- ZrLaSbO6 (P312): DD-RSH-CAM calculated minimum direct energy gap 6.609 eV
- ZrHf2SiO8 (I-42m): r2SCAN+rVV10+SOC calculated minimum direct energy gap 4.727 eV
- AlYO2S (P4mm): DSH calculated minimum direct energy gap 5.435 eV
- Ga2CdO4 (Fd-3m), constrained to the ZnGa2O4 lattice: vdW-DF-C09 calculated minimum direct energy gap 2.339 eV; vs lab value: unstrained Ga2CdO4 (Fd-3m): band gap = 3.5 eV (powder, diffuse reflectance)
- Al2In2NP3 (Pmm2): r2SCAN+SOC calculated minimum direct energy gap 0.569 eV
- TaAsO5 (P4/nmm), -2.4% uniaxial strain along [110]: HSE06 hybrid DFT calculated minimum direct energy gap 6.189 eV, strain energy 3.772 meV/atom, uniaxial stress (tension positive) -3.883 GPa
- Ca3N2 (P-3m1), -2.4% equibiaxial strain in (10-10): evGW@r2SCAN calculated minimum direct energy gap 3.393 eV; vs lab value: unstrained Ca3N2 (α, anti-bixbyite, Ia-3): band gap = 1.55 eV
- CdPbSeTe (P3m1), at 4.5 GPa: HSEsol calculated minimum direct energy gap 0.467 eV
- ordered InAl0.5Ga0.5BN3 (P1): GGA-PBEsol calculated minimum direct energy gap 1.934 eV
- CoI3 (R-3): DD-r2SCANH calculated minimum direct energy gap 1.862 eV
- β-cristobalite SiO2 (I-42d): DD-PBE0 calculated minimum direct energy gap 10.44 eV; vs lab value: SiO2 (P42/mnm): optical gap = 8.75 eV (single crystal, 290 K, optical absorption threshold)
- Rb2NaTa3O9 (P-3m1): DD-r2SCANH calculated minimum direct energy gap 4.352 eV
- Al2GaYN4 (Pmm2), uniaxial ε_[010] = +3.6%, ε⊥ = 0: DD-r2SCANH calculated minimum direct energy gap 4.026 eV
- SrYAuS3 (Cmcm): HSE06 hybrid DFT calculated minimum direct energy gap 2.580 eV
- ordered MgS0.25Se0.75 (Pm-3m), uniaxial strain ε = -1.5% along [001]: MS2 calculated minimum direct energy gap 2.413 eV
- MoCaO4 (Cmcm): evGW@r2SCAN calculated minimum direct energy gap 7.051 eV; vs lab value: MoCaO4 (I41/a): band gap = 3.87 eV (powder, optical band gap)